DFT results

We ran HSE06 on a (10-10)-oriented Cd$_3$S$_2$Se surface (space group No. 186) (slab thickness = 7.3 Å) and found that its specific surface energy is 0.32 J/m². We ran HSE06 on a neutral tin vacancy (site 2 of 7) in Sn$_7$Ge$_9$ (space group No. 156) (48-atom supercell, Ge-rich conditions) (remark: doubtful: it includes the strain energy of another functional's geometry) and found that its ΔE$_f$ is 3.17 eV. We ran r²SCAN on Y$_3$NiIn$_3$Si$_2$ (space group No. 157) and found that its DOS near E$_F$ (about ±0.4 eV) is 0.458 states/eV per atom. We ran HSE06 on zirconium replacing scandium (site 1 of 3) in Sc$_2$S$_3$ (scandium(III) sulfide) (space group No. 148) (1-in-12 replacement) and found that its computed largest spacing between adjacent energy levels near the Fermi level is 1.416 eV, its computed gap between the highest occupied and lowest unoccupied levels is 0.588 eV, its total magnetization of the cell is 0.995 μ_B and its max. atomic spin moment m$_s$ is 0.402 μ_B. Measurements on Sc2S3 (Fddd) find an optical gap of 2.53 eV (at an unstated temperature, by diffuse reflectance, on a powder). We ran PET-OMat-S+D3(BJ) (machine-learned potential) on RbAgS3 (space group C2/c) and found that its Debye temperature (elastic) is 155.2 K. We ran r2SCAN+SOC on silicon replacing gallium in Ba$_2$Pt$_5$Ga$_4$ (space group No. 69) (1-in-12 replacement) and found that its DOS near E$_F$ (about ±0.4 eV) is 0.381 states/eV per atom. We ran vdW-DF-cx on L12 Fe$_3$Ge and found that its net magnetic moment μ is 1.56 μB/atom. Experiment gives it a net moment of 1.65 μB/atom (by magnetisation measurements). When a (010)-oriented Cs$_2$Tl$_3$Cl$_5$ surface (space group No. 12) (slab thickness = 9.1 Å) is calculated with HSE06, the ionization potential is 5.66 eV. When the (101) surface of UBi$_2$ (uranium dibismuthide) (space group No. 129) (slab thickness = 7.9 Å) is calculated with rVV10 (remark: not the ground state; doubtful: it includes the strain energy of another functional's geometry), the specific surface energy is 0.80 J/m². When a (110)-oriented FeCo$_5$Al$_4$ surface (space group No. 123) (slab thickness = 6.0 Å) is calculated with PBEsol, the computed E$_g$ is 0.00 eV. When a (10-11)-oriented AuAg surface (space group No. 164) (slab thickness = 9.6 Å) is calculated with PBEsol, the DOS near E$_F$ (about ±0.2 eV) is 0.281 states/eV per atom. We ran PET-OMat-S (machine-learned potential) on Cl substituting for S (site 3 of 6) in Ge3Bi2S6 (space group Cm) (1 in 18) (remark: doubtful: it includes the strain energy of another functional's geometry) and found that its substitution energy E$_{sub}$ is -0.54 eV. We ran SevenNet-l3i5 (machine-learned potential) on Hf$_2$WTiO$_8$ (space group No. 71) and found that its V/N is 12.2 Å³/atom. When a (001) film of Ni$_3$GeSi$_2$ (~8 Å thick ({101} of the parent tetragonal lattice), outermost Ni replaced by Pt) is calculated with r²SCAN, the DOS near E$_F$ (about ±0.2 eV) is 0.428 states/eV per atom. We ran PBEsol on Sr$_4$Te$_3$Se$_5$ (space group No. 1) and found that its Hill shear modulus is 14.21 GPa, its VRH Young's modulus is 37.75 GPa, its highest Γ-point phonon frequency of the simulation cell is 204.8 cm^-1, its mixing enthalpy with respect to C2/c SrSe$_2$ and C2/c SrTe$_2$ is 17.09 meV/atom, its Voigt-Reuss-Hill Poisson ratio ν$_{VRH}$ is 0.328 and its speed of sound (longitudinal, polycrystalline) is 3.304 km/s. When magnesium replacing antimony in LiCu$_2$SbSe$_4$ (space group No. 121) (1-in-4 replacement) is calculated with HSE06, the substitution energy E$_{sub}$ is 0.62 eV. We ran HSE06 on Mg$_2$HfO$_4$ (space group No. 12) and found that its computed E$_g$ is 5.55 eV. When nickel replacing ruthenium in CrRuIr$_6$ (space group No. 123) (1-in-4 replacement) is calculated with r²SCAN (remark: doubtful), the unit-cell edge length a is 5.391 Å, the c lattice constant is 3.817 Å, the average bond length at the dopant site (12 nearest neighbors) is 2.701 Å and the change in average atomic volume is -0.556 %. We ran HSEsol on a neutral N interstitial in YPdAl (space group Pnma) (24-atom cell) and found that its DOS near E$_F$ (about ±0.4 eV) is 0.362 states/eV per atom. When a neutral C-on-N antisite (site 2 of 3) in Hf2Mo4CN5 (space group C2) (36-atom cell) is calculated with PBEsol, the DOS near E$_F$ (about ±0.4 eV) is 0.334 states/eV per atom. When a (110)-oriented Sr$_4$ZnIn$_3$ surface (space group No. 123) (slab thickness = 5.6 Å) is calculated with PBEsol, the work function Φ is 2.76 eV. When manganese replacing ruthenium (site 3 of 3) in Ru$_5$NiAl$_6$ (space group No. 123) (1-in-20 replacement) is calculated with MGGAC, the DOS near E$_F$ (about ±0.4 eV) is 0.551 states/eV per atom, the spin polarization near the Fermi level is -3.29 %, the total magnetization of the cell is 3.751 μ_B and the max. atomic spin moment m$_s$ is 3.467 μ_B. We ran r²SCAN on Ti$_5$WCo$_4$ (space group No. 123) and found that its V/N is 13.5 Å³/atom. We ran HSE12s on a (10-10)-oriented CoPtCu$_4$ surface (space group No. 164) (slab thickness = 4.5 Å) (remark: doubtful: it includes the strain energy of another functional's geometry) and found that its specific surface energy is 1.56 J/m².